Calculated properties

We ran DFT-PBEsol on GaSr2 (Pnma, no. 62) and found that its shear modulus of elasticity is 11 GPa and its E-modulus is 29 GPa. When Nb6O29Sr14 (P1, no. 1) is calculated with r²SCAN+rVV10, the shear modulus of elasticity is 33 GPa and the E-modulus is 86 GPa. When C4Hf4Zr (P-1, no. 2) is calculated with DFT-r2SCAN, the shear modulus of elasticity is 153 GPa and the E-modulus is 366 GPa. When MnFeCo2 (Fm-3m) is calculated with DFT-r2SCAN, the shear modulus of elasticity is 125 GPa and the E-modulus is 310 GPa. When ClSV (C2/m, no. 12) is calculated with r²SCAN+U+rVV10, the shear modulus of elasticity is 20 GPa and the E-modulus is 50 GPa. We ran DFT-r2SCAN on Ga2NTi6 (P4/mmm, no. 123) and found that its shear modulus of elasticity is 52 GPa and its E-modulus is 140 GPa. We ran DFT-r2SCAN on Nb2SnC MAX phase (P63/mmc) and found that its shear modulus of elasticity is 83.5 GPa and its E-modulus is 215 GPa. In the lab, it shows a Young's modulus of 216 GPa (211 MAX phase). When CsTeF5 (Pnma) is calculated with r²SCAN+rVV10, the shear modulus of elasticity is 7 GPa and the E-modulus is 19 GPa. When CdHgSb4Sn2 (I-4, no. 82) is calculated with r²SCAN+rVV10, the shear modulus of elasticity is 20 GPa and the E-modulus is 53 GPa. When Dy3Se2Sn (Immm, no. 71) is calculated with r²SCAN+rVV10, the shear modulus of elasticity is 47 GPa and the E-modulus is 116 GPa. We ran DFT-r2SCAN on BaCe(PO4)2 (C2/m) and found that its shear modulus of elasticity is 22 GPa and its E-modulus is 55 GPa. We ran DFT-r2SCAN on Y2Sc2Tl2O (I4/mmm) and found that its shear modulus of elasticity is 56 GPa and its E-modulus is 137 GPa. We ran DFT-r2SCAN on Al3Ru2 (I4/mmm, no. 139) and found that its shear modulus of elasticity is 121 GPa and its E-modulus is 300 GPa. We ran r²SCAN+rVV10 on CdHgSTe (R3m, no. 160) and found that its shear modulus of elasticity is 13 GPa and its E-modulus is 37 GPa. When GeSe4Zn2 (I-4, no. 82) is calculated with DFT-r2SCAN, the shear modulus of elasticity is 27 GPa and the E-modulus is 67 GPa. When MnSb2Se4 (C2/m, no. 12) is calculated with r²SCAN+rVV10, the shear modulus of elasticity is 13 GPa and the E-modulus is 33 GPa. We ran DFT-r2SCAN on CTaW (P3m1, no. 156) and found that its shear modulus of elasticity is 173 GPa and its E-modulus is 434 GPa. When spinel magnesium ferrite is calculated with DFT-r2SCAN, the shear modulus of elasticity is 69 GPa and the E-modulus is 183 GPa. Experimentally, MgFe2O4 (alloy, Fd-3m) has a shear modulus of 80.1 GPa (ultrasonics at 300 MPa). When BSZr2 (P6_3/mmc, no. 194) is calculated with DFT-r2SCAN, the shear modulus of elasticity is 108 GPa and the E-modulus is 260 GPa. We ran DFT-PBEsol on half-Heusler BiCuMg (F-43m, no. 216) and found that its shear modulus of elasticity is 32 GPa and its E-modulus is 83 GPa. When Bi2In2Se5 (P-3m1, no. 164) is calculated with r²SCAN+rVV10, the shear modulus of elasticity is 17 GPa and the E-modulus is 43 GPa. When Co3Ni (P63/mmc) is calculated with DFT-r2SCAN, the shear modulus of elasticity is 114 GPa and the E-modulus is 293 GPa. When Sr2TaNb4O9 (P4/mmm) is calculated with r²SCAN+rVV10, the shear modulus of elasticity is 113 GPa and the E-modulus is 287 GPa. We ran DFT-r2SCAN on Ti3GaO (Cmcm) and found that its shear modulus of elasticity is 82 GPa and its E-modulus is 211 GPa. When CaF4Zn (I4_1/a, no. 88) is calculated with DFT-r2SCAN, the shear modulus of elasticity is 18 GPa and the E-modulus is 51 GPa. We ran r²SCAN+rVV10 on La2OSe2 (P2_1/c, no. 14) and found that its shear modulus of elasticity is 33 GPa and its E-modulus is 87 GPa. We ran DFT-r2SCAN on AcHf2N3 (P-3m1, no. 164) and found that its shear modulus of elasticity is 142 GPa and its E-modulus is 340 GPa. We ran r²SCAN+D4 on TiTe5 (Cmcm) and found that its shear modulus of elasticity is 11 GPa and its E-modulus is 28 GPa. When Co3Fe2Ge (P-3m1, no. 164) is calculated with DFT-r2SCAN, the shear modulus of elasticity is 108 GPa and the E-modulus is 276 GPa. When Be2MgP2 (P-3m1, no. 164) is calculated with r²SCAN+rVV10, the shear modulus of elasticity is 65 GPa and the E-modulus is 159 GPa. When CuGaHg2S4 (I-42m, no. 121) is calculated with DFT-r2SCAN, the shear modulus of elasticity is 22 GPa and the E-modulus is 60 GPa. When La3Pd7Ge4 (Immm) is calculated with DFT-r2SCAN, the shear modulus of elasticity is 38 GPa and the E-modulus is 101 GPa.